Computed values

Sr2TiRuO6 (I4/m), +0.8% biaxial strain parallel to (001) / DFT-PBE / volume: 12.4 Å^3/atom
YGaAl2N4 (Pm) / BLYP / volume: 13.2 Å^3/atom
o-LiMnO2, +1.5% biaxial strain parallel to (010) / DFT-r2SCAN / volume: 9.2 Å^3/atom [experimental value: unstrained LiMnO2 (Pmmn): volume = 9.23 Å³/atom (diffraction)]
CaIn2Si2 (P4mm), +1% biaxial strain parallel to (001) / DFT-PBEsol (remark: doubtful) / mean density of states in a window of roughly ±0.2 eV centred on EF: 0.166 states/eV per atom
Ca2CdGe (Fmmm), under uniaxial strain of +2% in the [001] direction, other dimensions fixed / revPBE / mean density of states in a window of roughly ±0.2 eV centred on EF: 0.355 states/eV per atom / ΔE vs. the undeformed cell: 2.377 meV/atom / uniaxial stress (+ tensile, − compressive): 1.320 GPa
K3TaNb2O9 (Cmmm), uniaxial [010] strain of +1% / HSE06@PBE / calculated bandgap energy: 3.55 eV
Ge2PBr, sheet / DFT-PBE (remark: doubtful) / hole effective mass (harmonic mean over directions): 0.421 m0
Sn7Ge3Si2 (P3m1), uniaxial [1-100] strain of -0.8% / PET-MAD-S 1.6+D3(BJ) (machine-learned potential) / volume: 29.1 Å^3/atom
H2O (C2221) / SevenNet-l3i5+D3(BJ) (machine-learned potential) / ΔE relative to I41/amd: 5.89 meV/atom
alpha-quartz SiO2 (P3221) / DFT-PBE / unit cell dimension a: 5.029 Å / unit cell dimension c: 5.518 Å / calculated density: 2.476 g/cm^3 / mean NN distance: 1.625 Å [experimental value: a = 4.913 Å (low quartz (α-quartz)), density = 2.6 g/cm³ (quartz, citrine variety)]
MnGeO4 (Cmmm) / mBJ (remark: not the ground state) / total magnetic moment per atom: 0.50 μB/atom
L12 PtNi3, cell parameters taken from PtCu3 / DFT-PBE / mean density of states in a window of roughly ±0.2 eV centred on EF: 1.669 states/eV per atom / average Fermi velocity: 2.146 10⁵ m/s / spin polarisation near the Fermi level: -75.49 % / largest atomic spin magnetic moment: 0.727 μ_B
ferroelectric LiNbO3 (R3c), +2.4% uniaxial strain along [11-20] / DFT-PBE (remark: without LO-TO splitting) / highest Γ-point phonon frequency: 855 1/cm [experimental value: unstrained LiNbO3 (R-3): highest zone-centre phonon = 738 cm⁻¹ (powder, Raman scattering)]
chalcopyrite MgSiP2, ε_biax = +3% in the (001) plane, all other strains zero / mBJ / conduction-band effective mass: 0.40 m0
In2O3 (P-4m2) / r2SCAN+D4 (remark: doubtful) / mean density of states in a window of roughly ±0.2 eV centred on EF: 0.085 states/eV per atom
hexagonal ZnS / DFT-PBE (remark: doubtful: it includes the strain energy of another functional's geometry) / formation energy: -0.81 eV atom⁻¹ [experimental value: ZnS (sphalerite, F-43m): formation enthalpy = -202.9 kJ/mol (298 K)]
MgCdZn2S4 (Pm) / DFT-PBE / volume: 22.3 Å^3/atom
ordered Cs0.5Na0.5Cl (Cmcm) / PET-MAD-S 1.6 (machine-learned potential) / Voigt–Reuss–Hill shear modulus: 10.09 GPa / Young's modulus (Voigt–Reuss–Hill average): 25.90 GPa / Poisson's ratio (Hill): 0.283 / polycrystalline longitudinal sound velocity: 3.298 km/s / vt (polycrystal): 1.814 km/s / Debye temperature ΘD from the average sound velocity: 192.3 K
LaYAl2O6 (P4/mmm) / DFT-PBEsol / compression modulus: 210 GPa
CrNbN2 (P4/mmm), FM / AM05 / total magnetic moment per atom: 0.57 μB/atom
Mn2Fe5Ni (Amm2) / MEAM (force field) / Voigt–Reuss–Hill shear modulus: 71.77 GPa / Young's modulus (Voigt–Reuss–Hill average): 187.4 GPa
ordered Ge0.25Si0.75C (P3m1), under uniaxial strain of +1.5% in the [0001] direction, other dimensions fixed / GLLB-SC / conduction-band effective mass: 0.37 m0
zinc-blende BP (F-43m) / DFT-PBE / volume: 11.7 Å^3/atom [experimental value: volume = 11.77 Å³/atom (diffraction)]
Sr2TiSnO6 (P4/mmm) / rigid-ion Morse (force field) / volume: 12.8 Å^3/atom